Simulation summary

rock-salt gallium(III) nitride; r2SCAN+D4; atomic volume 9.3 Å3/atom [experimental value: GaN (P63mc): volume = 11.52 Å³/atom (diffraction)]
wurtzite zinc(II) sulfide; PBEsol+D3(BJ); atomic volume 18.7 Å3/atom [experimental value: volume = 19.81 Å³/atom (diffraction)]
Pt3Au (Pm-3m); PET-OMat-S (machine-learned potential); atomic volume 16.1 Å3/atom
Pb2SnSe3 (Immm); PBE; atomic volume 29.2 Å3/atom
NbOS (Cmmm); WC; atomic volume 15.3 Å3/atom
Sn2Ge3Si3 (Cm); MACE-MPA-0 (machine-learned potential); atomic volume 24.7 Å3/atom
HfWC2 (R-3m); MACE-MPA-0 (machine-learned potential); atomic volume 11.2 Å3/atom
SiC (R-3m); GFN1-xTB (tight binding); atomic volume 11.7 Å3/atom [experimental value: SiC (R3m): volume = 10.34 Å³/atom (diffraction)]
NiCuAl4 (P4/mmm); PET-OMat-S (machine-learned potential); atomic volume 15.6 Å3/atom
TaVN2 (Pmm2); r2SCAN; atomic volume 9.7 Å3/atom
ordered Sn0.1Si0.4Ge0.5 (Cm); PBEsol; atomic volume 22.7 Å3/atom
wurtzite InP (P63mc), at 0.5 GPa; PET-MAD-S 1.6 (machine-learned potential); atomic volume 25.5 Å3/atom [experimental value: InP (F-43m) at ambient pressure: volume = 25.03 Å³/atom (diffraction)]